Calculated properties

DFT (PBEsol) run on SrH12O6Cl2 (P321), Te_Cl, 1/4 substitution finished: theoretical maximum bandgap in the neighbourhood of the Fermi energy = 2.878 eV, theoretical HOMO-LUMO energy gap ΔEHL = 0.552 eV
hybrid DFT (HSE06) run on La3Rh2PtSn3 (10-10) surface (P-62m), 6.5 Å thick (remark: doubtful: it includes the strain energy of another functional's geometry) finished: surface energy σ = 1.10 J/m^2
DFT (r2SCAN) run on Zr2Ta2MoC5 (C2/m), V_Zr^0, 30-atom simulation cell finished: DOS within ~0.4 eV of EF = 0.261 states/eV per atom
DFT (r2SCAN) run on IrPdGe2 (Pmn21) finished: volume per atom = 15.8 Å³ per atom
vdW-DF-cx run on YTaO4 (I41md) finished: theoretical Eg = 3.26 eV [measured: YTaO4 (phase not stated): optical gap 5.1 eV (absorbance spectrum)]
DFT (LDA) run on AgNCO (R-3), Fe substituting for Ag, 1 in 6 (remark: doubtful) finished: theoretical maximum bandgap in the neighbourhood of the Fermi energy = 0.685 eV
DFT (r2SCAN) run on Ni3Cu2Ga (P-3m1), (10-10) surface, 10.3 Å film finished: DOS within ~0.2 eV of EF = 0.490 states/eV per atom
r2SCAN+rVV10 run on CsRu2As2 (I4/mmm), Ru_i^0, 25-atom simulation cell, with respect to the elemental phases finished: E_form = 3.23 eV
r2SCAN+SOC run on Hf2GaC (11-20) surface (R-3m), 4.9 Å thick finished: work function = 3.53 eV
DFT (PBEsol) run on Ti2V2ZnAlC2 (Imm2) finished: DOS within ~0.4 eV of EF = 0.516 states/eV per atom, formation energy referenced to the P-6m2 phases of V4ZnAlC2 and Ti4ZnAlC2 = -0.491 meV atom⁻¹
r2SCAN+SOC run on hexagonal NbB2, Y_Nb, 6.25% Y-doped finished: DOS within ~0.4 eV of EF = 0.308 states/eV per atom
DFT (r2SCAN) run on Hf2C (P-3m1) finished: DOS within ~0.4 eV of EF = 0.635 states/eV per atom, G_Hill = 66.06 GPa, polycrystalline Young's modulus (Hill) = 172.5 GPa, elastic constant C11 = 342.8 GPa, elastic constant C12 = 69.02 GPa, elastic constant C13 = 55.64 GPa
DFT (PBEsol) run on MnFeCo4Ni4 (Pmm2) (remark: doubtful) finished: DOS within ~0.4 eV of EF = 1.246 states/eV per atom, DOS spin polarization near EF = -45.49 %, G_Hill = 125.5 GPa, polycrystalline Young's modulus (Hill) = 316.9 GPa, maximum spin magnetic moment on a single atom = 1.971 Bohr magnetons, formation energy referenced to the Pmmm phases of MnFe5Ni4 and MnCo5Ni4 = 2.497 meV atom⁻¹
DFT (r2SCAN) run on SbSe2, Bi substituting for Se (3-fold site) in a sheet, 1 in 48 finished: net μ_spin per cell = 1 Bohr magnetons, maximum spin magnetic moment on a single atom = 0.230 Bohr magnetons
r2SCAN+rVV10 run on CdSiP2 (I-42d), Pd_Cd, 1/10 substitution finished: ΔE_sub = 0.65 eV
WC run on CdF2 (P42/mnm) finished: theoretical lowest direct bandgap = 2.707 eV [measured: CdF2 (Fm-3m): smallest direct gap 8.7 eV]